Simulation summary

Within r2SCAN+rVV10, As3NaRu3Sr (P4/nmm) is found to have a net magnetic moment of 0.0 μB per atom.
Within r2SCAN+rVV10, Be3CdTe4 (I-42m) is found to have a formation energy of -0.4 eV per atom.
Within r2SCAN+rVV10, a (0001) slab of F3O3SeTa (R-3) is found to have an ionization potential of 9.4 eV.
O15Ti8 (C2/m) was studied in r²SCAN, where its volume equals 11 Å³ per atom. As measured, O15Ti8 (P-1) has a volume of 10.52 Å³/atom (diffraction).
Within HSE, Al14In16P32SiZn (P1) is found to have a calculated band gap with spin-orbit coupling of 2.22 eV.
CaLu2ZrS6 (C2/m) was studied in r²SCAN, where its static permittivity that screens a point charge equals 15.1.
Within r²SCAN, a (130) slab of B3BeW3 (Cmcm) is found to have a surface energy of 2.6 J/m².
Cs2Cu2S4Th (Pnnm) was studied in HSE, where its formation energy equals -1.4 eV per atom.
Be2SiO4 (beryllium orthosilicate) (P-1) was studied in r²SCAN, where its density equals 2.96 g/cm³, its energy above competing phases equals 32 meV/atom and its cohesive energy equals 6.36 eV/atom. Measurements on Be2SiO4 (phenazite, R-3) find a density of 3 g/cm³ (298 K).
BiS2 (P21/c) was studied in r2SCAN+rVV10, where its volume equals 24 Å³ per atom.
CsGdO16Sn12Sr2 (P3) was studied in r²SCAN (remark: the magnetic order is undecided), where its largest atomic moment equals 6.87 μB, its magnetisation equals 0.13 T and its lead of parallel spins over the best other order equals 0.0 meV per magnetic atom.
Within r2SCAN+rVV10, SrCrO4 (strontium chromate(VI)) (Ia-3d) is found to have a formation energy of -2.5 eV per atom. Experiment gives SrCrO4 (monoclinic, P21/c) a formation enthalpy of -1435 kJ/mol, or -2.479 eV/atom.
Within r²SCAN, the (131) surface of Sc5In7Sn8 (P4/m) is found to have a surface energy of 0.4 J/m².
Within r²SCAN, Co3GaRh12 (Im-3m) is found to have a shear modulus of 114 GPa and a Young's modulus of 298 GPa.
Ba2CuLiO10Sc4Sr4Te4Zn (C222) was studied in HSE, where its calculated band gap equals 2.9 eV.
Within r²SCAN, B9C14K4N5 (R3) is found to have a volume of 13 Å³ per atom.